| Crystal | Space group | Case | lab value | Method | Mean atomic volume [Å³/atom] |
|---|---|---|---|---|---|
| Cs₄OBrI | I4mm, tetragonal | - | - | SCAN+rVV10 | 43.9 |
| BaCaNi₂Si₂ | P4mm, tetragonal | - | - | r2SCAN | 23.4 |
| Pb4AsI5 | C2/m | - | - | r2SCAN | 40.3 |
| ScZrO | P4/nmm, tetragonal | - | - | r²SCAN+rVV10 | 15.1 |
| Pb5GeTe6 | C2/m | - | - | LDA | 31.7 |
| InAlCl₆ | C2, monoclinic | -0.5% equibiaxial strain in (001) | - | rVV10 | 24.5 |
| ScInCdAl | Pmmm, orthorhombic | - | - | PET-MAD-S 1.6 (machine-learned potential) | 20.3 |
| CaZrP₂ | R3̄m, rhombohedral | - | - | LDA | 19.9 |
| W₂InGaO₈ | Imm2, orthorhombic | at 3 gigapascals | - | HSE06 | 11.1 |
| YLu₂F₃Br₆ | C2/m, monoclinic | -0.5% uniaxial deformation along [001] | - | PET-OMAD-S+D3(BJ) (machine-learned potential) | 26.0 |
| VWGe₄ | C2/m, monoclinic | - | - | PET-MAD-S 1.6 (machine-learned potential) | 14.7 |
| In5GaN6 | C222 | - | - | r²SCAN+D3(BJ) | 14.7 |
| Sn₃Ge₂Pb | I4̄m2, tetragonal | - | - | rev-vdW-DF2 | 33.7 |
| InGa₃P₂Sb₂ | P4̄m2, tetragonal | -3% equibiaxial strain in (001) | - | PET-MAD-S 1.6 (machine-learned potential) | 25.0 |
| HgMg4STe4 | R3m | - | - | PBEsol | 31.3 |
| NiAu₂Si | I4/mmm, tetragonal | - | - | MACE-MPA-0 (machine-learned potential) | 15.0 |
| InGa₂BN₄ | R3m, rhombohedral | - | - | r2SCAN | 11.0 |
| calcium magnesium oxide (CaMgO₂) | P4/nmm, tetragonal | - | - | LDA | 12.3 |
| Pt2AgAu | P2/m | - | - | HISS | 16.0 |
| Ru4CuPtAl6 | C2/m | - | - | r2SCAN | 13.3 |
| wurtzite-derived Mg₂PN₃ | - | - | volume = 10.87 Å³/atom (diffraction) | PET-OMAD-S (machine-learned potential) | 10.8 |
| ZrTiN₂ | Pmmn, orthorhombic | - | - | PBEsol | 10.6 |
| B19 TiAu martensite | - | - | TiAu (Pm-3m): volume = 17.23 Å³/atom (diffraction) | r²SCAN+rVV10 | 16.6 |
| Ta9Sn2Pb | C2/m | -2.4% biaxial strain in the (100) plane | - | r2SCAN | 18.5 |